α-Sn (space group Fd-3m) / DFT-LDA / atomic volume: 34 Å³/atom [observed: volume = 34.19 Å³/atom (diffraction)]
ThCr2Si2-type Ru2BaAs2 (space group I4/mmm) / PET-OMat-S (machine-learned potential) / atomic volume: 22 Å³/atom
CaCl2-type CaBr2 (space group Pnnm), +1.2% biaxial strain in the (100) plane / vdW-DF-cx / atomic volume: 33 Å³/atom [observed: unstrained CaBr2 (Pnnm): volume = 32.74 Å³/atom (diffraction)]
AlCu7 (space group R-3m), (11-20)-plane biaxial strain: -1.6% / EAM (force field) / atomic volume: 12 Å³/atom